Computed values

formula & space group & system & method & result & measured \\
\hline
AgKSe & Cmcm & - & HSE06 & theoretical smallest direct gap 2.985 eV & - \\
MgIn2SeS3 & P1 & +3.6% uniaxial strain along [100] & PBEsol & theoretical smallest direct gap 1.631 eV & - \\
TiO$_2$(B) & C2/m & +0.75% [001]/[010] shear strain & HISS & theoretical smallest direct gap 5.369 eV & unstrained TiO2 (anatase, I41/amd): smallest direct gap 3.5 eV \\
WAl$_2$O$_6$ & P$\bar{3}$1m & biaxially strained by -3.6% in the (0001) plane & AM05 & theoretical smallest direct gap 3.067 eV & - \\
SnSi$_5$ & P3m1 & biaxially strained by +1.5% in the (0001) plane & HSE06 & theoretical smallest direct gap 0.958 eV; energy relative to the unstrained cell 5.797 meV/atom; mean in-plane stress, positive in tension 2.796 GPa & - \\
Sn$_6$SiO$_8$ & F$\bar{4}$3m & - & HSE06 & theoretical smallest direct gap 2.575 eV & - \\
Al4SiC4 & P63mc & +1% uniaxial strain along [1-100] & HSE06 & theoretical smallest direct gap 2.616 eV; energy relative to the unstrained cell 1.168 meV/atom; uniaxial stress, positive in tension 3.348 GPa & unstrained Al4SiC4 (hexagonal wurtzite-type Al4SiC4, P63mc): smallest direct gap 3.2 eV (phase modulated spectroscopic ellipsometry) \\
CuLiAuPSe$_4$ & I$\bar{4}$ & under uniaxial strain of +1.5% in the [001] direction & r2SCAN & theoretical smallest direct gap 0.725 eV & - \\
ScBaLiAs$_2$ & I$\bar{4}$m2 & - & TASK & theoretical smallest direct gap 1.751 eV & - \\
ZnCsP & P$\bar{6}$m2 & - & PBEsol+U+SOC & theoretical smallest direct gap 0.765 eV & - \\
Ga$_2$AlAu$_3$O$_6$ & C2/m & at the lattice parameters of Ag$_3$AlGa$_2$O$_6$ & HISS & theoretical smallest direct gap 2.372 eV & - \\
Al$_5$AsSb$_4$ & R3m & - & HSEsol & theoretical smallest direct gap 1.134 eV & - \\
Li$_2$CsTeBr & I4mm & at the lattice parameters of CsLi$_2$TeCl & r2SCAN0 & theoretical smallest direct gap 4.544 eV & - \\
Ti$_3$N$_4$ & C2/m & at the lattice parameters of Hf$_3$N$_4$ & HSE06 & theoretical smallest direct gap 1.770 eV & - \\
MgAu2F8 & C2/m & - & PBE0 & theoretical smallest direct gap 4.503 eV & - \\
MgB$_2$SiN$_4$ & I$\bar{4}$2m & - & PBEsol & theoretical smallest direct gap 2.845 eV & - \\
Al$_3$PAs$_2$ & P3m1 & biaxially strained by +1.6% in the (0001) plane & HSE06 & theoretical smallest direct gap 2.758 eV & - \\
PtSe$_6$Br$_2$ & P$\bar{1}$ & - & PBE0 & theoretical smallest direct gap 2.634 eV & - \\
HgMgS$_2$ & R3m & at the lattice parameters of MgCdS$_2$ & HSE06 & theoretical smallest direct gap 1.749 eV & - \\
AlIn$_3$P$_4$ & Pmm2 & - & M06-SX & theoretical smallest direct gap 1.989 eV & AlIn3P4 (alloy, P63mc): band gap 2.05 eV (nanostructure, 300 K, cathodoluminescence) \\
SnSrS$_3$ & R$\bar{3}$c & - & r2SCANh+SOC & theoretical smallest direct gap 1.135 eV & - \\
tolovkite (IrSbS) & P2$_1$3 & - & WC & theoretical smallest direct gap 1.571 eV & - \\
HgCd$_2$Mg$_2$Te$_5$ & R3m & biaxially strained by -2.4% in the (0001) plane & r2SCAN+SOC & theoretical smallest direct gap 0.726 eV & - \\
TiSiO4 & P63mc & - & GW (G0W0 from HSE06) & theoretical smallest direct gap 7.682 eV & - \\